Computed values

DFT (PBEsol) predicts that RhGaGe (#216) has a magnetization M of 0.00 Bohr magnetons per atom.
r2SCAN meta-GGA gives Pd₂AgAu (#139) an ω_log (r2SCAN) of 10.9 meV and a λ⟨ω²⟩ of 23 meV².
HSE06, on the structure from r2SCAN gives HfO(ClO₂)₂ (#24) an ε∞ (HSE06) of 2.93.
DD-RSH-CAM with spin-orbit coupling predicts that RbSCN (Cm) has a calculated band-gap energy of 7.30 eV.
rev-vdW-DF2 gives SnBrF₃ (#107) a formation energy per atom of -1.99 eV per atom.
r2SCAN meta-GGA gives tetragonal double perovskite barium holmium tantalate (remark: 4f moments left out) a magnetization M of 0.00 Bohr magnetons per atom.
DFT (PBEsol) gives NiBi₂Se (#166) a formation energy per atom of -0.16 eV per atom.
r2SCAN meta-GGA gives Y2Cu2In (P4/mbm) a volume per atom of 21.1 Å³ per atom.
r2SCAN meta-GGA gives PtCu (#123) a magnetization M of 0.00 Bohr magnetons per atom.
r2SCAN with independent particles and G0W0's gap predicts that baddeleyite titania (gap: G0W0, wavelength: 315, thickness: 500) has an IPA optical dielectric constant of 6.09. Measurements on TiO2 (rutile, P42/mnm) find an electronic permittivity of 7.37 (weighted mean over directions).
DFT (PBEsol) predicts that Pt₂In₃ (#164) has a phonon contribution to the resistivity at T = 300 K along the best-conducting axis of 8.38 uOhm cm, a maximum-to-minimum directional resistivity ratio of 1.84, a phonon-limited electrical resistivity at 77 K from the Ziman formula of 2.07 uOhm cm, a phonon-limited (1/ρ)(dρ/dT) at T = 300 K of 0.34 % per K, a Drude relaxation time at 300 K of 17.9 fs and a ħω_p (PBEsol) of 5.25 eV.
r2SCAN meta-GGA gives LiCuH₂ (#166) a formation energy per atom of -0.13 eV per atom.
r2SCAN+rVV10 predicts that Ga(NH2)F2 (C2/m) has a volume per atom of 10.4 Å³ per atom.
vdW-DF-cx gives NaBa₃S₃Br (#160) a volume per atom of 33.1 Å³ per atom.
r2SCAN meta-GGA gives BaNi₂P₄ (#139) a magnetization M of 0.00 Bohr magnetons per atom.
GW (G0W0 from r2SCAN) gives 3R-gallium(II) selenide (start: r²SCAN) a calculated band-gap energy of 2.10 eV. Experiment gives GaSe (R3m) a band gap of 2.1 eV (Photoluminescence).
r2SCAN meta-GGA predicts that AcRuSi (#129) has a density of 8.27 g/cm3, a cohesion energy of 5.60 eV per atom and an electronic density of states at the Fermi level N(EF) of 0.625 per eV per atom.
r2SCAN+rVV10 gives Rb3LuP2 (Ibam) a density of 3.85 g/cm3, an energy above the lowest-energy combination of other phases of 9 meV per atom and a cohesion energy of 3.16 eV per atom.
r2SCAN meta-GGA predicts that Li₂Be₃Si (#147) has a magnetization M of 0.00 Bohr magnetons per atom.
r2SCAN with independent particles and HSE06's gap predicts that TiGeO3 (R-3) has an IPA optical dielectric constant of 5.04, a spread of the absorption onset energy E_onset between polarisations of 0.41 eV, a maximum theoretical power conversion efficiency (PCE) of a solar absorber layer 500 nm thick of 8.6 % and a linear absorption coefficient at a wavelength of 589 nm of 0.00 per μm.
HSE06 hybrid DFT predicts that Ba₂Ti₂SiO₈ (#33) has a calculated band-gap energy of 5.57 eV.
DD-r2SCANH with spin-orbit coupling predicts that Na₄Al₃Si₃O₁₂I (#218) has a calculated band-gap energy of 7.32 eV.
r2SCAN meta-GGA gives ThIn (#57) a signed spin polarisation of the current (majority +, minority −) of 0.0 %, a lowest intraband plasma frequency over all polarization directions of 2.03 eV, a maximum directional plasma frequency ωp,max of 3.09 eV, a ρλ product of 21.4 10⁻¹⁶ Ω m², a product of bulk resistivity and mean free path along the most favourable axis of 14.4 10⁻¹⁶ Ω m² and a resistivity × electron MFP, worst axis of 30.3 10⁻¹⁶ Ω m².
rev-vdW-DF2 predicts that YGaCCl₂ (#160) has a calculated min. direct gap of 2.41 eV.
r2SCAN+rVV10 gives KPbCl₃ (#148) a calculated band-gap energy of 3.91 eV.
r2SCAN meta-GGA gives RhSbTe (#31) a volume per atom of 23.1 Å³ per atom.
HSE06 hybrid DFT predicts that Y₆WO₁₂ (#148) has a calculated band-gap energy of 4.53 eV.
a symmetry test for piezoelectricity predicts that Na₄Mg₅Se₅Cl₄ (#139) has an absolute c-axis piezoelectric strain coefficient d33 of 0.0 pC/N, a maximum electromechanical coupling coefficient k_t² of 0.0 %, a piezoelectric charge coefficient d33 along the direction of its maximum of 0.0 pC/N, an e33,max of 0.00 C/m2, a maximum e31,f of 0.00 C/m2 and a largest g33 over all crystal orientations of 0 mV m/N.
HSE06 hybrid DFT predicts that HgW₂AsS₃ (#187) has a calculated min. direct gap of 1.12 eV, a density of 6.25 g/cm3 and an energy above the lowest-energy combination of other phases of 38 meV per atom.
linear response in PBEsol gives Sc₂TaMoC₄ (#166) an electron-phonon coupling constant λ of 0.88.
r2SCAN+rVV10 with independent particles and HSE06's gap, at long wavelengths predicts that YOBr3 (Cmc21) has an independent-particle birefringence Δn in the long-wavelength limit of 0.609 and an independent-particle refractive index in the long-wavelength limit of 2.07.
r2SCAN+rVV10, at 0 K, by one route predicts that Rb₆HgSe₄ (#186) has a spontaneous electric polarisation (Ps) of 1.5 μC cm⁻².